Computed values

BaYb2As2 [P-3m1] / r²SCAN / cell volume per atom 32.2 Å³ per atom
KNiAs [Pnma] / r²SCAN / largest atomic magnetic moment 0.26 Bohr magnetons / μ0M 0.07 T / abs((N_↑ − N_↓)/(N_↑ + N_↓)) at EF 26 % / energetic preference for ferromagnetism over the lowest-lying alternative ordering 0.0 meV per magnetic atom
BaMoAl4Ge2 [P4/mmm] / r²SCAN / calculated band-gap energy 0.00 eV
LiCoBe₄ [F-43m, no. 216] / r²SCAN / cell volume per atom 8.9 Å³ per atom
lanthanum trifluoride [I4/mmm, no. 139] / r²SCAN / formation energy from the elements -4.37 eV/atom [expt.: LaF3 (hexagonal, P-3c1): formation enthalpy = -1700 kJ/mol (298 K)]
LiNiMn₂O₆ [C2/m, no. 12] / r²SCAN / net spin moment 0.00 μB per atom
VFeB₂ [Amm2, no. 38] / r²SCAN / formation energy from the elements -0.56 eV/atom
KAsTeO₆ [Imma, no. 74] / r2SCAN+rVV10 / cell volume per atom 12.8 Å³ per atom
CoReF₆ [R-3, no. 148] / r²SCAN / net spin moment 0.00 μB per atom
LaBO3 [Pnma] / PBEsol / cell volume per atom 12.1 Å³ per atom [expt.: volume = 12.52 Å³/atom (diffraction)]
LuZn₂PS₂ [P6₃mc, no. 186] / r2SCAN+rVV10 / formation energy from the elements -1.25 eV/atom
CsCu₂I₃ [Cmcm, no. 63] / r2SCANh / formation energy from the elements -0.82 eV/atom
Cs₃TaS₄ [Pnma, no. 62] / the Bethe-Salpeter equation (on r2SCAN's bands) / S1 exciton binding energy (BSE) 1.446 eV / E(first bright exciton) − E(S1) 255 meV / E(first non-dark singlet) − E(S1) 255 meV / total oscillator strength of the lowest bright exciton 0.29 per nm³ / lowest bright exciton oscillator strength for optimally polarised light 0.9 per nm³ / energy of the lowest singlet exciton relative to the lowest triplet 269.9 meV
Dy₂SiTe [C2/m, no. 12] / PBEsol / cell volume per atom 26.0 Å³ per atom
Os2VSi [Fm-3m] / PBE / ρ_calc 14.32 g/cc / formation energy ΔEcp relative to the most competing phases 14 meV atom⁻¹ / cohesive energy of the solid 7.02 eV/atom / total DOS at the Fermi energy 0.42 per eV per atom
orthorhombic sodium perchlorate [Cmcm, no. 63] / PBE0 / cell volume per atom 13.9 Å³ per atom [expt.: volume = 13.58 Å³/atom (diffraction)]
Pb₂LuSbO₆ [R3, no. 146] / r2SCAN+rVV10 / net spin moment 0.00 μB per atom
ZrPtGe [Pnma, no. 62] / HSE06 / net spin moment 0.00 μB per atom
LiNiCoF₆ [P4₂nm, no. 102] / r2SCAN+U / cell volume per atom 10.6 Å³ per atom
Fr2NaAcCl6 [Fm-3m] / HSE06 / formation energy from the elements -2.29 eV/atom
CsGaO₂ [I-42d, no. 122] / r2SCAN+U / net spin moment 0.00 μB per atom
K₅Nb(CN)₈ [P31m, no. 157] / r²SCAN / cell volume per atom 21.1 Å³ per atom [expt.: K5Nb(CN)8 (I-4): volume = 17.67 Å³/atom (diffraction)]
Ca2BC2N2(CN) [Cm] / r²SCAN / ρ_calc 1.99 g/cc / formation energy ΔEcp relative to the most competing phases 541 meV atom⁻¹ / cohesive energy of the solid 5.65 eV/atom
Os₇Ir₅ [R-3, no. 148] / r²SCAN / shear modulus μ 247 GPa / E 617 GPa